Relaxed structures from a DFT study of Fe on Zn's site in ZnO (P63mc)

They can include metastable forms and reference structures, such as a clean host or a free molecule. Learned potentials proposed many of the starting structures, and made any amorphous part.

A periodic cell (FeO36Zn35, charge +2), relaxed in r2SCAN with forces of up to 0.31 eV/Å left:
72
Lattice="9.7064 0 0 4.8532 8.406 0 0 0 10.4233" pbc="T T T"
Zn 3.262 1.906 0.011
Zn 6.424 1.913 0.015
Fe 9.682 1.878 0.012
Zn 8.033 4.708 0.02
Zn 11.362 4.696 0.018
Zn 6.461 7.442 0.011
Zn 12.939 7.43 0.015
Zn 9.701 7.482 0.035
O 9.702 1.87 1.782
O 3.22 1.873 1.964
O 6.464 1.874 1.965
O 4.842 4.676 1.966
O 8.079 4.669 1.968
O 11.313 4.664 1.968
O 6.458 7.486 1.965
O 9.697 7.474 1.996
O 12.937 7.48 1.966
Zn 1.652 0.916 2.628
Zn 4.841 0.936 2.623
Zn 8.021 0.908 2.621
Zn 3.234 3.741 2.626
Zn 6.449 3.742 2.621
Zn 9.691 3.797 2.624
Zn 4.844 6.534 2.622
Zn 8.076 6.541 2.624
Zn 11.314 6.537 2.622
O 1.602 0.944 4.572
O 4.85 0.945 4.592
O 8.093 0.944 4.566
O 3.226 3.737 4.593
O 6.474 3.737 4.59
O 9.7 3.731 4.569
O 4.85 6.55 4.59
O 8.079 6.54 4.593
O 11.327 6.538 4.591
Zn 3.232 1.872 5.222
Zn 6.466 1.875 5.225
Zn 9.703 1.873 5.213
Zn 4.851 4.675 5.202
Zn 8.083 4.677 5.226
Zn 11.323 4.675 5.225
Zn 6.468 7.476 5.223
Zn 9.706 7.477 5.206
Zn 12.94 7.474 5.223
O 3.211 1.861 7.215
O 6.466 1.862 7.218
O 9.693 1.868 7.201
O 4.843 4.672 7.182
O 8.085 4.668 7.218
O 11.298 4.663 7.217
O 6.46 7.487 7.217
O 9.699 7.473 7.186
O 12.927 7.484 7.216
Zn 1.601 0.936 7.786
Zn 4.839 0.924 7.803
Zn 8.076 0.935 7.772
Zn 3.233 3.742 7.797
Zn 6.448 3.74 7.802
Zn 9.688 3.733 7.774
Zn 4.839 6.528 7.801
Zn 8.087 6.545 7.801
Zn 11.302 6.539 7.806
O 4.846 0.941 9.798
O 3.22 3.741 9.782
O 6.474 3.744 9.784
O 11.312 6.545 9.799
O 4.848 6.558 9.785
O 8.088 6.554 9.793
O 1.455 1.043 9.865
O 8.231 1.029 9.862
O 9.705 3.558 9.86
Zn 4.847 4.678 10.419

A periodic cell (FeO36Zn35, charge +2, atomic moments summing to 1.9 μB), relaxed in r2SCAN with forces of up to 0.24 eV/Å left:
72
Lattice="9.7064 0 0 4.8532 8.406 0 0 0 10.4233" pbc="T T T"
Zn 8.046 4.705 0.026
Zn 11.374 4.699 0.037
Zn 12.971 7.405 0.004
Zn 9.718 7.474 0.022
O 9.69 1.928 1.796
O 3.22 1.87 1.956
O 6.484 1.871 1.955
O 4.852 4.664 1.964
O 8.076 4.693 1.977
O 11.326 4.68 1.987
O 6.46 7.493 1.951
O 9.713 7.485 1.986
O 12.957 7.487 1.96
Zn 1.641 0.921 2.61
Zn 4.851 0.946 2.615
Zn 8.046 0.913 2.625
Zn 3.239 3.738 2.625
Zn 6.464 3.74 2.622
Zn 9.692 3.81 2.621
Zn 4.857 6.524 2.613
Zn 8.087 6.566 2.619
Zn 11.329 6.555 2.625
O 1.606 0.947 4.558
O 4.862 0.95 4.585
O 8.112 0.95 4.568
O 3.236 3.736 4.592
O 6.488 3.737 4.591
O 9.714 3.74 4.569
O 4.864 6.541 4.58
O 8.098 6.546 4.587
O 11.344 6.543 4.593
Zn 3.241 1.872 5.21
Zn 6.479 1.876 5.219
Zn 9.717 1.888 5.219
Zn 4.864 4.671 5.202
Zn 8.097 4.682 5.221
Zn 11.336 4.678 5.225
Zn 6.479 7.473 5.202
Zn 9.722 7.482 5.201
Zn 12.961 7.477 5.209
O 6.492 1.849 7.214
O 3.225 1.851 7.201
O 9.71 1.873 7.205
O 4.852 4.65 7.181
O 8.099 4.659 7.211
O 11.31 4.659 7.217
O 6.472 7.463 7.187
O 9.713 7.471 7.181
O 12.949 7.472 7.201
Zn 1.616 0.912 7.752
Zn 4.854 0.923 7.796
Zn 8.103 0.92 7.768
Zn 3.237 3.73 7.8
Zn 6.465 3.731 7.8
Zn 9.7 3.736 7.798
Zn 4.857 6.51 7.791
Zn 8.1 6.539 7.791
Zn 11.319 6.538 7.799
O 4.866 0.934 9.789
O 1.506 0.965 9.806
O 3.219 3.719 9.785
O 6.495 3.72 9.784
O 4.869 6.512 9.775
O 8.109 6.543 9.78
O 11.334 6.541 9.792
O 8.251 0.971 9.856
O 9.71 3.63 9.885
Zn 3.263 1.875 10.421
Zn 6.463 1.877 10.422
Fe 9.728 1.875 10.408
Zn 4.857 4.639 10.416
Zn 6.477 7.414 10.416

A periodic cell (FeO36Zn35, charge +2, atomic moments summing to 3.8 μB), relaxed in r2SCAN:
72
Lattice="9.7064 0 0 4.8532 8.406 0 0 0 10.4233" pbc="T T T"
Zn 6.452 1.878 0
Fe 9.71 1.866 0.005
Zn 8.075 4.684 0.002
Zn 6.479 7.448 0.001
Zn 12.943 7.447 0.001
Zn 9.712 7.474 0.01
O 9.711 1.867 1.908
O 3.237 1.868 1.967
O 6.478 1.868 1.969
O 4.858 4.67 1.972
O 8.094 4.665 1.971
O 11.327 4.667 1.968
O 6.473 7.475 1.97
O 9.709 7.47 1.982
O 12.948 7.475 1.969
Zn 1.647 0.922 2.617
Zn 4.857 0.934 2.606
Zn 8.069 0.92 2.618
Zn 3.243 3.737 2.607
Zn 6.47 3.736 2.608
Zn 9.713 3.761 2.618
Zn 4.856 6.533 2.607
Zn 8.092 6.536 2.61
Zn 11.329 6.536 2.607
O 1.617 0.94 4.58
O 4.859 0.94 4.582
O 8.103 0.941 4.581
O 3.243 3.738 4.583
O 6.481 3.738 4.583
O 9.713 3.73 4.581
O 4.861 6.543 4.583
O 8.095 6.54 4.585
O 11.334 6.538 4.583
Zn 3.243 1.872 5.207
Zn 6.476 1.871 5.208
Zn 9.714 1.871 5.227
Zn 4.863 4.673 5.204
Zn 8.095 4.673 5.21
Zn 11.334 4.672 5.209
Zn 6.478 7.473 5.21
Zn 9.717 7.476 5.202
Zn 12.949 7.473 5.209
O 3.236 1.866 7.191
O 6.477 1.866 7.191
O 9.71 1.867 7.211
O 4.859 4.671 7.181
O 8.097 4.668 7.194
O 11.325 4.668 7.192
O 6.476 7.476 7.193
O 9.71 7.472 7.18
O 12.945 7.475 7.192
Zn 1.629 0.93 7.795
Zn 4.855 0.929 7.805
Zn 8.083 0.929 7.791
Zn 3.244 3.737 7.806
Zn 6.469 3.736 7.809
Zn 9.711 3.742 7.796
Zn 4.856 6.533 7.809
Zn 8.097 6.539 7.806
Zn 11.323 6.538 7.806
O 4.858 0.93 9.786
O 1.569 0.971 9.82
O 8.149 0.967 9.817
O 3.24 3.737 9.784
O 6.482 3.734 9.787
O 9.715 3.671 9.82
O 4.859 6.545 9.788
O 8.098 6.54 9.788
O 11.324 6.542 9.787
Zn 3.267 1.884 10.421
Zn 4.86 4.672 10.418
Zn 11.354 4.686 10.421

A periodic cell (FeO36Zn35, charge -2), relaxed in r2SCAN with forces of up to 0.16 eV/Å left:
72
Lattice="9.7064 0 0 4.8532 8.406 0 0 0 10.4233" pbc="T T T"
Zn 3.211 1.825 0.013
Zn 6.54 1.851 0.004
Zn 4.837 4.624 0.013
Zn 8.015 4.747 0.033
Zn 11.358 4.74 0.006
Zn 6.438 7.446 0.048
Zn 9.72 7.483 0.014
Zn 12.998 7.502 0.025
O 9.729 1.828 1.855
O 3.244 1.843 1.988
O 6.491 1.848 1.98
O 4.848 4.638 1.988
O 8.086 4.658 1.999
O 11.323 4.66 1.978
O 6.472 7.43 2.017
O 12.952 7.446 1.997
O 9.717 7.466 1.99
Zn 1.605 0.911 2.582
Zn 4.87 0.928 2.622
Zn 8.13 0.924 2.575
Zn 3.224 3.709 2.617
Zn 6.466 3.71 2.619
Zn 9.707 3.681 2.562
Zn 4.849 6.501 2.628
Zn 8.106 6.528 2.627
Zn 11.328 6.528 2.621
O 9.71 3.72 4.548
O 1.617 0.927 4.566
O 4.863 0.935 4.601
O 8.109 0.933 4.562
O 3.233 3.714 4.593
O 6.47 3.719 4.594
O 4.854 6.521 4.602
O 8.097 6.54 4.598
O 11.333 6.541 4.595
Zn 3.233 1.848 5.238
Zn 6.495 1.853 5.236
Zn 9.719 1.865 5.221
Zn 4.851 4.652 5.225
Zn 8.094 4.664 5.192
Zn 11.324 4.666 5.197
Zn 6.472 7.47 5.22
Zn 9.716 7.474 5.231
Zn 12.953 7.479 5.226
O 3.219 1.841 7.223
O 6.5 1.85 7.22
O 9.727 1.892 7.202
O 4.843 4.651 7.203
O 8.063 4.688 7.17
O 11.34 4.692 7.177
O 6.463 7.475 7.199
O 9.711 7.474 7.207
O 12.96 7.489 7.207
Zn 4.861 0.934 7.835
Zn 3.22 3.719 7.824
Zn 6.468 3.728 7.824
Zn 9.7 3.79 7.753
Zn 4.855 6.519 7.831
Zn 8.084 6.546 7.829
Zn 11.337 6.553 7.825
Zn 1.601 0.913 7.886
Zn 8.126 0.937 7.871
O 9.663 3.951 9.738
O 4.876 0.952 9.815
O 3.207 3.703 9.803
O 6.47 3.722 9.801
O 4.851 6.486 9.805
O 8.081 6.593 9.802
O 11.363 6.596 9.801
O 1.538 0.891 9.876
O 8.234 0.969 9.86
Fe 9.766 2.127 10.327

A periodic cell (FeO36Zn35, charge -2, atomic moments summing to 1.9 μB), relaxed in r2SCAN with forces of up to 0.20 eV/Å left:
72
Lattice="9.7064 0 0 4.8532 8.406 0 0 0 10.4233" pbc="T T T"
Zn 3.267 1.869 0.01
Zn 6.484 1.879 0.002
Zn 8.067 4.688 0.014
Zn 11.319 4.684 0
Zn 6.473 7.444 0.018
O 3.253 1.863 1.983
O 6.489 1.869 1.978
O 9.739 1.864 1.963
O 4.85 4.664 1.973
O 8.09 4.67 1.987
O 11.329 4.676 1.974
O 6.478 7.462 1.99
O 9.715 7.471 1.973
O 12.952 7.474 1.968
Zn 1.635 0.923 2.612
Zn 4.874 0.929 2.61
Zn 8.116 0.938 2.587
Zn 3.23 3.73 2.609
Zn 6.466 3.735 2.609
Zn 9.713 3.731 2.595
Zn 4.851 6.528 2.608
Zn 8.102 6.537 2.617
Zn 11.333 6.544 2.605
O 1.624 0.931 4.584
O 4.865 0.938 4.585
O 8.106 0.942 4.567
O 3.234 3.732 4.583
O 6.47 3.739 4.582
O 9.71 3.739 4.573
O 4.858 6.532 4.582
O 8.098 6.543 4.587
O 11.335 6.544 4.581
Zn 3.243 1.865 5.213
Zn 6.488 1.872 5.205
Zn 9.721 1.877 5.212
Zn 4.851 4.668 5.212
Zn 8.092 4.672 5.202
Zn 11.327 4.675 5.205
Zn 6.475 7.47 5.209
Zn 9.718 7.477 5.213
Zn 12.956 7.483 5.204
O 3.232 1.856 7.191
O 6.475 1.867 7.183
O 9.714 1.872 7.191
O 4.84 4.661 7.188
O 8.074 4.673 7.177
O 11.32 4.673 7.182
O 6.466 7.464 7.186
O 9.709 7.47 7.189
O 12.945 7.473 7.18
Zn 1.614 0.919 7.819
Zn 4.857 0.932 7.817
Zn 8.089 0.931 7.814
Zn 3.22 3.725 7.815
Zn 6.461 3.733 7.817
Zn 9.693 3.748 7.8
Zn 4.846 6.528 7.817
Zn 8.087 6.536 7.816
Zn 11.328 6.539 7.816
O 1.67 0.9 9.803
O 4.871 0.936 9.792
O 8.081 0.945 9.786
O 3.218 3.729 9.791
O 6.464 3.744 9.792
O 9.683 3.795 9.77
O 4.856 6.527 9.792
O 8.095 6.546 9.791
O 11.339 6.549 9.791
Fe 9.779 1.891 10.386
Zn 4.839 4.662 10.421
Zn 9.717 7.474 10.419
Zn 12.96 7.489 10.415

A periodic cell (FeO36Zn35, charge -1, atomic moments summing to 1.3 μB), relaxed in r2SCAN with forces of up to 0.14 eV/Å left:
72
Lattice="9.7064 0 0 4.8532 8.406 0 0 0 10.4233" pbc="T T T"
Fe 9.694 1.846 0.048
Zn 4.853 4.67 0.002
Zn 8.098 4.673 -0.001
Zn 6.483 7.471 -0.001
Zn 9.72 7.478 0.003
O 3.26 1.866 1.976
O 6.494 1.867 1.969
O 9.745 1.87 2.04
O 4.859 4.668 1.978
O 8.098 4.668 1.976
O 11.333 4.673 1.976
O 6.486 7.462 1.976
O 9.721 7.471 1.979
O 12.956 7.478 1.967
Zn 1.656 0.916 2.618
Zn 4.876 0.932 2.606
Zn 8.105 0.932 2.617
Zn 3.239 3.732 2.608
Zn 6.477 3.734 2.605
Zn 9.716 3.747 2.62
Zn 4.861 6.536 2.606
Zn 8.104 6.533 2.61
Zn 11.341 6.538 2.604
O 1.64 0.933 4.59
O 4.868 0.94 4.582
O 8.105 0.94 4.589
O 3.243 3.738 4.584
O 6.479 3.741 4.58
O 9.718 3.748 4.593
O 4.863 6.541 4.581
O 8.101 6.543 4.584
O 11.339 6.543 4.581
Zn 3.253 1.873 5.218
Zn 6.486 1.876 5.209
Zn 9.731 1.878 5.203
Zn 4.862 4.674 5.208
Zn 8.097 4.677 5.212
Zn 11.338 4.679 5.218
Zn 6.483 7.472 5.214
Zn 9.721 7.479 5.207
Zn 12.955 7.477 5.211
O 3.242 1.866 7.194
O 6.476 1.871 7.186
O 9.719 1.869 7.178
O 4.854 4.668 7.186
O 8.091 4.671 7.188
O 11.327 4.67 7.195
O 6.478 7.468 7.19
O 9.714 7.473 7.185
O 12.948 7.469 7.188
Zn 1.62 0.929 7.821
Zn 4.859 0.932 7.819
Zn 8.098 0.936 7.793
Zn 3.236 3.733 7.822
Zn 6.472 3.738 7.818
Zn 9.704 3.732 7.82
Zn 4.859 6.534 7.817
Zn 8.097 6.537 7.82
Zn 11.327 6.537 7.821
O 1.63 0.93 9.794
O 4.87 0.94 9.796
O 8.101 0.944 9.768
O 3.236 3.736 9.796
O 6.474 3.747 9.793
O 9.707 3.732 9.792
O 4.866 6.535 9.792
O 8.104 6.542 9.795
O 11.339 6.544 9.798
Zn 3.246 1.867 10.422
Zn 6.487 1.882 10.413
Zn 11.323 4.672 10.422
Zn 12.962 7.479 10.412

A periodic cell (FeO36Zn35, charge +1, atomic moments summing to 4.8 μB), relaxed in r2SCAN:
72
Lattice="9.7064 0 0 4.8532 8.406 0 0 0 10.4233" pbc="T T T"
Zn 3.27 1.888 0.001
Zn 6.465 1.888 0.002
Fe 9.716 1.873 0.004
Zn 8.083 4.693 0.001
Zn 11.358 4.688 0.002
Zn 6.488 7.457 0.001
Zn 9.723 7.48 0.008
Zn 12.955 7.458 0.002
O 9.705 1.863 1.9
O 3.226 1.861 1.967
O 6.475 1.862 1.968
O 4.852 4.666 1.963
O 8.091 4.659 1.967
O 11.318 4.657 1.968
O 6.467 7.473 1.966
O 9.705 7.466 1.977
O 12.942 7.473 1.967
Zn 1.634 0.915 2.624
Zn 4.85 0.927 2.611
Zn 8.066 0.916 2.625
Zn 3.237 3.731 2.611
Zn 6.463 3.732 2.611
Zn 9.702 3.752 2.626
Zn 4.85 6.527 2.609
Zn 8.085 6.531 2.611
Zn 11.322 6.529 2.61
O 1.624 0.945 4.581
O 4.868 0.944 4.581
O 8.11 0.944 4.581
O 3.248 3.741 4.581
O 6.488 3.742 4.581
O 9.72 3.735 4.583
O 4.868 6.549 4.579
O 8.1 6.544 4.581
O 11.341 6.543 4.581
Zn 3.254 1.877 5.21
Zn 6.486 1.878 5.211
Zn 9.722 1.875 5.227
Zn 4.869 4.68 5.199
Zn 8.102 4.679 5.212
Zn 11.343 4.679 5.211
Zn 6.486 7.478 5.21
Zn 9.723 7.48 5.201
Zn 12.958 7.477 5.211
O 3.227 1.858 7.193
O 6.471 1.86 7.194
O 9.701 1.861 7.208
O 4.849 4.665 7.178
O 8.089 4.661 7.196
O 11.316 4.661 7.194
O 6.467 7.471 7.194
O 9.704 7.465 7.179
O 12.938 7.47 7.193
Zn 1.617 0.923 7.797
Zn 4.848 0.921 7.805
Zn 8.077 0.922 7.795
Zn 3.235 3.73 7.805
Zn 6.459 3.732 7.806
Zn 9.701 3.734 7.797
Zn 4.848 6.525 7.806
Zn 8.088 6.534 7.804
Zn 11.315 6.532 7.805
O 4.866 0.94 9.788
O 1.572 0.979 9.821
O 8.155 0.974 9.819
O 3.246 3.741 9.784
O 6.491 3.741 9.785
O 9.72 3.673 9.821
O 8.106 6.548 9.786
O 11.336 6.544 9.788
O 4.867 6.555 9.785
Zn 4.87 4.681 10.412

A periodic cell (FeO36Zn35, charge +1, net moment 5 μB), relaxed in HSE06 with forces of up to 0.11 eV/Å left:
72
Lattice="9.7064 0 0 4.8532 8.406 0 0 0 10.4233" pbc="T T T"
Zn 3.27 1.885 0.003
Zn 6.451 1.885 0.002
Zn 8.073 4.69 0.002
Zn 11.357 4.689 0.003
Zn 6.482 7.446 0.003
Zn 12.947 7.444 0.002
Zn 9.715 7.476 0.007
O 9.709 1.867 1.885
O 3.234 1.867 1.969
O 6.481 1.867 1.968
O 4.857 4.669 1.968
O 8.096 4.665 1.968
O 11.325 4.664 1.969
O 6.473 7.476 1.968
O 9.711 7.471 1.978
O 12.949 7.477 1.968
Zn 1.645 0.919 2.622
Zn 4.857 0.932 2.609
Zn 8.066 0.918 2.624
Zn 3.243 3.737 2.61
Zn 6.469 3.737 2.61
Zn 9.71 3.762 2.622
Zn 4.856 6.531 2.61
Zn 8.093 6.537 2.61
Zn 11.327 6.536 2.609
O 1.617 0.94 4.58
O 4.861 0.939 4.582
O 8.103 0.94 4.582
O 3.241 3.737 4.583
O 6.481 3.737 4.583
O 9.713 3.73 4.581
O 4.861 6.543 4.583
O 8.094 6.539 4.583
O 11.334 6.538 4.582
Zn 3.246 1.873 5.209
Zn 6.476 1.874 5.209
Zn 9.715 1.871 5.223
Zn 4.862 4.673 5.203
Zn 8.094 4.674 5.21
Zn 11.335 4.673 5.209
Zn 6.479 7.472 5.21
Zn 9.716 7.475 5.201
Zn 12.951 7.471 5.209
O 3.235 1.865 7.195
O 6.477 1.865 7.195
O 9.709 1.867 7.212
O 4.857 4.669 7.184
O 8.096 4.667 7.196
O 11.323 4.666 7.196
O 6.475 7.475 7.196
O 9.71 7.471 7.182
O 12.945 7.475 7.196
Zn 1.628 0.928 7.785
Zn 4.855 0.927 7.803
Zn 8.082 0.927 7.785
Zn 3.243 3.736 7.805
Zn 6.468 3.737 7.805
Zn 9.709 3.743 7.785
Zn 4.855 6.53 7.805
Zn 8.096 6.539 7.802
Zn 11.321 6.538 7.803
O 4.86 0.933 9.789
O 1.56 0.976 9.822
O 8.158 0.972 9.824
O 3.238 3.735 9.788
O 6.484 3.737 9.789
O 9.715 3.662 9.822
O 4.861 6.547 9.789
O 8.099 6.542 9.789
O 11.328 6.541 9.789
Fe 9.712 1.869 10.418
Zn 4.861 4.673 10.416

A periodic cell (FeO36Zn35, charge +2, net moment 2 μB), relaxed in HSE06 with forces of up to 0.11 eV/Å left:
72
Lattice="9.7064 0 0 4.8532 8.406 0 0 0 10.4233" pbc="T T T"
Zn 3.277 1.876 0.011
Zn 6.445 1.906 0.011
Zn 8.017 4.712 0.028
Zn 11.378 4.702 0.025
Zn 6.473 7.392 0.014
Zn 12.975 7.413 0.011
Zn 9.718 7.473 0.019
O 9.726 1.913 1.743
O 3.234 1.868 1.965
O 6.488 1.873 1.962
O 4.849 4.666 1.966
O 8.078 4.679 1.977
O 11.327 4.679 1.974
O 6.466 7.472 1.967
O 9.713 7.478 1.984
O 12.957 7.49 1.961
Zn 1.68 0.896 2.612
Zn 4.86 0.937 2.615
Zn 8.04 0.91 2.621
Zn 3.24 3.739 2.622
Zn 6.458 3.743 2.624
Zn 9.702 3.82 2.616
Zn 4.854 6.523 2.618
Zn 8.095 6.551 2.623
Zn 11.33 6.553 2.62
O 1.612 0.944 4.556
O 4.861 0.946 4.586
O 8.113 0.948 4.564
O 3.232 3.735 4.59
O 6.481 3.737 4.591
O 9.711 3.736 4.562
O 4.859 6.54 4.585
O 8.093 6.544 4.59
O 11.337 6.543 4.589
Zn 3.243 1.872 5.213
Zn 6.476 1.875 5.213
Zn 9.72 1.883 5.206
Zn 4.856 4.669 5.204
Zn 8.09 4.68 5.213
Zn 11.332 4.679 5.217
Zn 6.474 7.471 5.206
Zn 9.715 7.48 5.205
Zn 12.955 7.472 5.209
O 3.226 1.848 7.209
O 6.491 1.854 7.21
O 9.72 1.872 7.199
O 4.849 4.656 7.185
O 8.098 4.663 7.207
O 11.311 4.662 7.216
O 6.473 7.466 7.196
O 9.714 7.47 7.186
O 12.95 7.479 7.206
Zn 8.107 0.93 7.733
Zn 1.621 0.911 7.76
Zn 4.859 0.922 7.797
Zn 3.238 3.727 7.797
Zn 6.465 3.735 7.794
Zn 9.701 3.737 7.765
Zn 4.858 6.515 7.795
Zn 8.101 6.54 7.794
Zn 11.323 6.542 7.797
O 4.872 0.935 9.794
O 3.211 3.713 9.785
O 6.476 3.733 9.781
O 4.862 6.518 9.781
O 8.107 6.541 9.787
O 11.34 6.547 9.794
O 1.483 0.95 9.853
O 8.291 1.032 9.861
O 9.671 3.6 9.891
Fe 9.734 1.892 10.403
Zn 4.841 4.647 10.417

A periodic cell (FeO36Zn35, charge -2), relaxed in HSE06 with forces of up to 0.10 eV/Å left:
72
Lattice="9.7064 0 0 4.8532 8.406 0 0 0 10.4233" pbc="T T T"
Zn 3.254 1.86 0.016
Zn 6.488 1.875 0.021
Zn 4.841 4.661 0.006
Zn 8.064 4.688 0.029
Zn 11.328 4.689 0.02
Zn 6.473 7.434 0.026
Zn 9.716 7.477 0.004
Zn 12.96 7.479 0.021
O 9.712 1.877 1.847
O 3.237 1.861 1.993
O 6.474 1.865 1.997
O 4.85 4.662 1.985
O 8.081 4.672 2.004
O 11.327 4.672 1.996
O 6.468 7.465 2
O 9.711 7.471 1.984
O 12.949 7.471 1.997
Zn 1.593 0.942 2.579
Zn 4.856 0.928 2.619
Zn 8.12 0.948 2.578
Zn 3.233 3.729 2.617
Zn 6.466 3.732 2.622
Zn 9.705 3.718 2.584
Zn 4.852 6.525 2.623
Zn 8.094 6.541 2.62
Zn 11.328 6.541 2.619
O 1.604 0.939 4.57
O 4.859 0.931 4.596
O 8.112 0.942 4.57
O 3.234 3.73 4.594
O 6.471 3.731 4.599
O 9.709 3.722 4.572
O 4.854 6.529 4.598
O 8.094 6.538 4.596
O 11.33 6.539 4.597
Zn 3.232 1.859 5.209
Zn 6.487 1.859 5.215
Zn 4.853 4.661 5.226
Zn 8.095 4.665 5.21
Zn 11.322 4.667 5.213
Zn 6.472 7.476 5.207
Zn 9.713 7.47 5.226
Zn 12.949 7.482 5.214
Zn 9.713 1.872 5.254
O 3.243 1.865 7.191
O 6.488 1.868 7.197
O 4.853 4.666 7.204
O 8.088 4.676 7.191
O 11.329 4.68 7.195
O 6.475 7.469 7.186
O 9.714 7.476 7.204
O 12.952 7.485 7.197
O 9.724 1.881 7.252
Zn 1.645 0.915 7.833
Zn 4.865 0.94 7.823
Zn 8.092 0.934 7.848
Zn 3.231 3.732 7.823
Zn 6.475 3.736 7.825
Zn 9.706 3.773 7.839
Zn 4.857 6.536 7.82
Zn 8.092 6.542 7.824
Zn 11.337 6.546 7.827
O 1.669 0.871 9.816
O 4.874 0.942 9.803
O 8.106 0.94 9.836
O 3.222 3.726 9.803
O 6.465 3.737 9.804
O 9.685 3.809 9.822
O 4.852 6.527 9.8
O 8.101 6.542 9.8
O 11.342 6.55 9.806
Fe 9.769 1.899 10.324

A periodic cell (FeO36Zn35, charge -2, net moment 4 μB), relaxed in HSE06 with forces of up to 0.19 eV/Å left:
72
Lattice="9.7064 0 0 4.8532 8.406 0 0 0 10.4233" pbc="T T T"
Zn 3.249 1.856 0.008
Zn 6.487 1.863 0.008
Zn 4.847 4.657 0.003
Zn 8.072 4.685 0.022
Zn 11.342 4.694 0.019
Zn 6.475 7.447 0.019
Zn 9.712 7.475 0.003
Zn 12.951 7.465 0.017
O 3.243 1.865 1.986
O 6.474 1.869 1.986
O 9.715 1.891 1.992
O 4.853 4.665 1.982
O 8.085 4.676 1.998
O 11.331 4.678 1.995
O 6.471 7.468 1.996
O 9.71 7.472 1.982
O 12.95 7.473 1.994
Zn 1.617 0.938 2.608
Zn 4.859 0.93 2.615
Zn 8.101 0.943 2.603
Zn 3.237 3.731 2.616
Zn 6.467 3.733 2.619
Zn 9.709 3.75 2.624
Zn 4.854 6.528 2.62
Zn 8.095 6.544 2.622
Zn 11.328 6.546 2.62
O 1.613 0.935 4.588
O 4.859 0.93 4.592
O 8.104 0.939 4.585
O 3.237 3.734 4.593
O 6.469 3.736 4.595
O 9.708 3.731 4.6
O 4.854 6.529 4.595
O 8.095 6.539 4.597
O 11.327 6.54 4.596
Zn 3.238 1.864 5.208
Zn 6.481 1.865 5.209
Zn 9.713 1.869 5.247
Zn 4.853 4.665 5.226
Zn 8.089 4.669 5.214
Zn 11.327 4.671 5.216
Zn 6.472 7.471 5.208
Zn 9.711 7.472 5.226
Zn 12.948 7.477 5.21
O 3.248 1.869 7.187
O 6.479 1.872 7.187
O 9.72 1.875 7.229
O 4.855 4.667 7.203
O 8.092 4.672 7.193
O 11.33 4.676 7.195
O 6.476 7.465 7.185
O 9.713 7.475 7.203
O 12.952 7.474 7.188
Zn 1.642 0.921 7.809
Zn 4.864 0.939 7.82
Zn 8.086 0.93 7.816
Zn 3.235 3.733 7.822
Zn 6.476 3.736 7.823
Zn 9.71 3.757 7.829
Zn 4.858 6.536 7.82
Zn 8.093 6.539 7.822
Zn 11.335 6.543 7.822
O 1.656 0.888 9.782
O 4.867 0.935 9.798
O 8.082 0.905 9.785
O 3.225 3.723 9.802
O 6.472 3.731 9.802
O 9.707 3.802 9.812
O 4.856 6.527 9.801
O 8.096 6.54 9.799
O 11.332 6.548 9.799
Fe 9.748 1.902 10.369

A periodic cell (FeO36Zn35, charge -2, net moment 2 μB), relaxed in HSE06:
72
Lattice="9.7064 0 0 4.8532 8.406 0 0 0 10.4233" pbc="T T T"
Fe 9.671 1.84 -0.001
Zn 3.24 1.87 0.002
Zn 8.093 4.672 -0.001
Zn 11.329 4.669 0.002
Zn 6.477 7.471 -0.001
O 3.253 1.87 1.98
O 6.49 1.871 1.974
O 9.734 1.882 1.966
O 4.86 4.671 1.973
O 8.098 4.673 1.978
O 11.337 4.68 1.98
O 6.48 7.474 1.978
O 9.717 7.476 1.972
O 12.957 7.483 1.974
Zn 1.635 0.934 2.604
Zn 4.87 0.935 2.603
Zn 8.11 0.944 2.604
Zn 3.242 3.737 2.606
Zn 6.478 3.74 2.603
Zn 9.718 3.747 2.604
Zn 4.862 6.537 2.603
Zn 8.1 6.542 2.604
Zn 11.337 6.548 2.603
O 1.623 0.933 4.583
O 4.861 0.933 4.581
O 8.103 0.939 4.582
O 3.237 3.734 4.583
O 6.473 3.738 4.58
O 9.711 3.737 4.583
O 4.858 6.535 4.579
O 8.094 6.539 4.581
O 11.33 6.541 4.58
Zn 3.244 1.866 5.208
Zn 6.48 1.87 5.202
Zn 9.72 1.873 5.221
Zn 4.855 4.668 5.21
Zn 8.092 4.671 5.208
Zn 11.329 4.674 5.209
Zn 6.475 7.47 5.208
Zn 9.713 7.473 5.21
Zn 12.95 7.474 5.203
O 3.241 1.867 7.186
O 6.473 1.871 7.18
O 9.713 1.869 7.203
O 4.854 4.668 7.189
O 8.093 4.67 7.187
O 11.327 4.672 7.187
O 6.474 7.473 7.186
O 9.711 7.473 7.188
O 12.947 7.47 7.18
Zn 1.628 0.929 7.822
Zn 4.857 0.935 7.813
Zn 8.085 0.93 7.799
Zn 3.234 3.733 7.814
Zn 6.473 3.736 7.812
Zn 9.709 3.743 7.823
Zn 4.857 6.536 7.812
Zn 8.092 6.538 7.813
Zn 11.329 6.538 7.813
O 1.633 0.931 9.8
O 4.85 0.934 9.792
O 8.051 0.911 9.775
O 3.24 3.736 9.793
O 6.475 3.736 9.791
O 9.712 3.746 9.8
O 4.858 6.539 9.791
O 8.092 6.537 9.791
O 11.325 6.532 9.791
Zn 6.462 1.871 10.419
Zn 4.856 4.67 10.419
Zn 9.709 7.471 10.417
Zn 12.941 7.46 10.419
